formula & space group & system & method & remark & result & lab value \\
\hline
Zn$_{2}$GaAl$_{3}$O$_{8}$ & #8 & - & MACE-MPA-0 (machine-learned potential) & - & energy of formation -2.45 eV/atom & - \\
BaRuO$_{3}$ & #11 & - & DFT (PBEsol) & - & elastic Debye temperature 409.4 K & - \\
Ru$_{4}$ZnGa$_{5}$ & #123 & - & r2SCAN+SOC & - & volume 13.7 Å³/atom & - \\
FeIr$_{8}$ & #139 & +3% biaxial strain in the (001) plane, other dimensions held & DFT (r2SCAN) & - & calculated band gap 0.00 eV & - \\
Ca$_{2}$TiSe$_{4}$ & #65 & - & DFT (r2SCAN) & - & energy of formation -1.81 eV/atom & - \\
AgCu$_{3}$Zn$_{4}$ & #123 & +0.75% uniaxial strain along [001] & DFT (r2SCAN) & doubtful: the k-mesh, or the interpolation on it, may be too coarse & energy relative to the unstrained cell 0.161 meV/atom; uniaxial stress, positive in tension 0.396 GPa & - \\
C$_{12}$H$_{12}$N$_{2}$Te$_{2}$ & #2 & +2.4% uniaxial strain along [001] & TM & - & calculated smallest direct gap 1.459 eV & - \\
Ta$_{3}$WC$_{3}$ & #160 & - & DFT (r2SCAN) & - & volume 12.1 Å³/atom & - \\
Mg$_{6}$SnO$_{8}$ & #225 & - & MACE-MPA-0 (machine-learned potential) & - & shear modulus (Hill average) 81.56 GPa; Young's modulus (Hill average) 201.7 GPa; elastic constant C11 200.9 GPa; elastic constant C12 90.99 GPa; elastic constant C44 106.3 GPa; Poisson's ratio (Hill average) 0.237 & - \\
ordered InSe$_{0.5}$S$_{0.5}$ & #164 & - & GW (G0W0@PBE) & - & calculated smallest direct gap 1.330 eV & - \\
CaCu$_{2}$VS$_{4}$ & #121 & at 3 GPa & SCAN & - & density of states within about 0.2 eV of the Fermi level 0.350 states/eV per atom; spin polarisation near the Fermi level 99.99 %; largest spin moment on one atom 1.221 μB & - \\
ZrFeRh$_{4}$ & #216 & - & SevenNet-0 (machine-learned potential) & - & energy of formation -0.22 eV/atom & - \\
C$_{3}$H$_{5}$N$_{3}$O$_{8}$ & #36 & at 8 GPa & MACE-MPA-0+D3(BJ) (machine-learned potential) & - & lowest optical phonon at the zone centre (negative if imaginary) -53.38 cm⁻¹ & - \\
Hf$_{4}$Mn & #87 & - & DFT (PBEsol) & - & energy of formation -0.05 eV/atom & - \\
Cs$_{2}$NaZnF$_{6}$ & #225 & +1% biaxial strain in the (111) plane & PET-OMAD-S (machine-learned potential) & - & energy relative to the unstrained cell 0.674 meV/atom; mean in-plane stress, positive in tension 0.683 GPa & - \\
Ti2Pt8Zn3InGa2 & I4/mmm & - & DFT (r2SCAN) & - & density of states within about 0.4 eV of the Fermi level 0.340 states/eV per atom & - \\
C7H9NO6S & P-1 & at 1 GPa & r2SCAN+D3(BJ) & - & volume 8.8 Å³/atom & C7H9NO6S (P-1) at ambient pressure: volume = 9.66 Å³/atom (293 K, diffraction) \\
Li2AgF3 & P-3m1 & at 4.5 GPa & DFT (PBEsol) & - & volume 9.4 Å³/atom & - \\
NaCoRhF$_{6}$ & #149 & - & PBEsol+U & - & net moment 0.33 μB/atom & - \\
Zr5In3 & Cmmm & - & PET-OMAD-S (machine-learned potential) & - & bulk modulus 95 GPa & - \\
SrB$_{2}$S$_{4}$ & #87 & - & hybrid DFT (HSE06) & - & calculated band gap 3.83 eV & - \\
L12 PdCu3 & Pm-3m & +1.5% uniaxial strain along [110] & DFT (PBEsol) & - & volume 12.3 Å³/atom & unstrained PdCu3 (Pm-3m): volume = 12.56 Å³/atom (diffraction) \\
Rb$_{2}$AgBiBr$_{6}$ & #225 & -2% uniaxial strain along [111] & DFT (PBEsol) & - & energy relative to the unstrained cell 0.766 meV/atom; uniaxial stress, positive in tension -0.332 GPa & - \\
LaFeIrSi2 & I-4m2 & - & DFT (PBEsol) & - & density of states within about 0.2 eV of the Fermi level 0.551 states/eV per atom & - \\